First-principles data

Task: estimate the r2SCAN + spin-orbit coupling result for TlTa$_3$O$_{12}$Se$_2$ [P$\bar{3}$m1].
Answer: E$_g$ (r2SCAN+SOC) 3.09 eV

Q: What does r2SCAN + spin-orbit coupling give for potassium lithium hafnium sulfide (K$_2$Li$_2$HfS$_4$) [C2/m]?
A: The E$_g$ (r2SCAN+SOC) is 1.84 eV.

Q: What does r2SCAN + spin-orbit coupling give for yttrium indium telluride (YInTe$_2$) [P3m1]?
A: The E$_g$ (r2SCAN+SOC) is 0.62 eV.

Task: estimate the r2SCAN + spin-orbit coupling result for Rb2AsP2 [Fmmm].
Answer: E$_g$ (r2SCAN+SOC) 0.87 eV

Q: What does r2SCAN + spin-orbit coupling give for SnCaTeO$_6$ [P$\bar{3}$1c]?
A: The E$_g$ (r2SCAN+SOC) is 3.49 eV.

Q: What does r2SCAN + spin-orbit coupling give for PdBF$_5$ [C2/c]?
A: The E$_g$ (r2SCAN+SOC) is 1.12 eV.

Task: estimate the r2SCAN + spin-orbit coupling result for PdC$_{10}$N$_2$H$_{10}$Cl$_4$ [C2/m].
Answer: E$_g$ (r2SCAN+SOC) 1.29 eV

Q: What does r2SCAN + spin-orbit coupling give for C$_4$H$_2$Cl$_2$N$_2$S [P2$_1$/c]?
A: The E$_g$ (r2SCAN+SOC) is 2.64 eV.

Task: estimate the r2SCAN + spin-orbit coupling result for rubidium silver copper iodide (RbAgCu$_2$I$_4$) [I222].
Answer: E$_g$ (r2SCAN+SOC) 2.52 eV

Task: estimate the r2SCAN + spin-orbit coupling result for Cs2CeBr4Cl2 [C2/m].
Answer: E$_g$ (r2SCAN+SOC) 1.35 eV

Task: estimate the r2SCAN + spin-orbit coupling result for cesium gold chloride (Cs$_2$AuCl) [Cmcm].
Answer: E$_g$ (r2SCAN+SOC) 0.88 eV

Q: What does r2SCAN + spin-orbit coupling give for ordered Cs$_{0.25}$Rb$_{0.75}$H [I4/mmm]?
A: The E$_g$ (r2SCAN+SOC) is 2.82 eV.

Task: estimate the r2SCAN + spin-orbit coupling result for thallium bismuth tin sulfide (Tl$_2$Bi$_2$SnS$_6$) [P$\bar{3}$1m].
Answer: E$_g$ (r2SCAN+SOC) 0.13 eV

Q: What does r2SCAN + spin-orbit coupling give for C$_8$H$_{12}$N$_6$O$_3$ [P$\bar{1}$]?
A: The E$_g$ (r2SCAN+SOC) is 3.48 eV.

Q: What does r2SCAN + spin-orbit coupling give for CdKBr$_2$F [P2$_1$/m]?
A: The E$_g$ (r2SCAN+SOC) is 3.80 eV.

Task: estimate the r2SCAN + spin-orbit coupling result for ThLa$_2$PN$_5$ [I4/mcm].
Answer: E$_g$ (r2SCAN+SOC) 1.46 eV

Task: estimate the r2SCAN + spin-orbit coupling result for Rb$_3$AcB$_2$O$_6$ [P$\bar{3}$m1].
Answer: E$_g$ (r2SCAN+SOC) 3.31 eV

Task: estimate the r2SCAN + spin-orbit coupling result for radium lead fluoride (Ra$_4$PbF$_{10}$) [R$\bar{3}$m].
Answer: E$_g$ (r2SCAN+SOC) 4.95 eV

Q: What does r2SCAN + spin-orbit coupling give for BaPoTeO$_6$ [P312]?
A: The E$_g$ (r2SCAN+SOC) is 2.77 eV.

Task: estimate the r2SCAN + spin-orbit coupling result for AST-type silicon(IV) oxide [Fm$\bar{3}$m].
Answer: E$_g$ (r2SCAN+SOC) 6.31 eV
When SiO2 (quartz, P3121) is measured, the band gap is 9.0 eV (approximate).

Q: What does r2SCAN + spin-orbit coupling give for sodium lead oxide (Na$_2$Pb$_2$O$_3$) [C2/m]?
A: The E$_g$ (r2SCAN+SOC) is 1.88 eV.

Task: estimate the r2SCAN + spin-orbit coupling result for rubidium thallium chloride (Rb$_2$TlCl$_3$) [Immm].
Answer: E$_g$ (r2SCAN+SOC) 3.91 eV

Q: What does r2SCAN + spin-orbit coupling give for Rb2Tl2PbBr6 [C2/m]?
A: The E$_g$ (r2SCAN+SOC) is 2.72 eV.

Task: estimate the r2SCAN + spin-orbit coupling result for C$_2$H$_8$Br$_2$Si$_2$ [Pbca].
Answer: E$_g$ (r2SCAN+SOC) 5.20 eV

Task: estimate the r2SCAN + spin-orbit coupling result for LaOHBr$_2$ [P2$_1$/m].
Answer: E$_g$ (r2SCAN+SOC) 3.78 eV

Q: What does r2SCAN + spin-orbit coupling give for C$_{13}$H$_3$BBr$_6$F$_2$N$_2$S [P$\bar{1}$]?
A: The E$_g$ (r2SCAN+SOC) is 1.41 eV.

Q: What does r2SCAN + spin-orbit coupling give for ordered Hg$_{0.2}$Cd$_{0.8}$Te [R3m]?
A: The E$_g$ (r2SCAN+SOC) is 0.40 eV.
In the lab, Hg0.2Cd0.8Te (alloy, F-43m) shows a band gap of 1.05 eV (300 K, optical transmission).

Q: What does r2SCAN + spin-orbit coupling give for C$_{11}$H$_9$AuCl$_3$N [P$\bar{1}$]?
A: The E$_g$ (r2SCAN+SOC) is 1.91 eV.

Q: What does r2SCAN + spin-orbit coupling give for Ac$_5$As$_2$O$_{10}$Cl [C2/m]?
A: The E$_g$ (r2SCAN+SOC) is 3.83 eV.

Q: What does r2SCAN + spin-orbit coupling give for β-selenious anhydride?
A: The E$_g$ (r2SCAN+SOC) is 4.14 eV.

Q: What does r2SCAN + spin-orbit coupling give for C$_9$H$_{16}$N$_3$O$_2$P [P2$_1$]?
A: The E$_g$ (r2SCAN+SOC) is 4.18 eV.

Q: What does r2SCAN + spin-orbit coupling give for tungsten dioxydifluoride [Pmc2$_1$]?
A: The E$_g$ (r2SCAN+SOC) is 2.77 eV.